Simulation summary

- Ti₄C₃ in R3m, no. 160: MACE-MPA-0 (machine-learned potential) volume 11.7 A^3/atom
- 4H-SiC, (0001) in-plane biaxial strain of +2.4%: GFN1-xTB (tight binding) volume 11.7 A^3/atom; vs experimental value: unstrained SiC (24-layer polytype, R3m): volume 10.37 Å³/atom (diffraction)
- PNbS4 in I-4, -2% biaxial strain in the (001) plane: DFT-PBEsol volume 24.1 A^3/atom
- SnPb₄Se₅ in I4/mmm, no. 139, (001) in-plane biaxial strain of -2%: LAK volume 29.9 A^3/atom
- SiCu₃ in Pm3̄m, no. 221: MACE-MPA-0 (machine-learned potential) volume 12.0 A^3/atom
- CdZnAsCl in P6̄m2, no. 187: DFT-PBEsol volume 24.3 A^3/atom
- In2NP in P3m1: AM05 volume 20.2 A^3/atom
- K2HI in P4/mmm, at 1 GPa: DFT-PBE volume 30.3 A^3/atom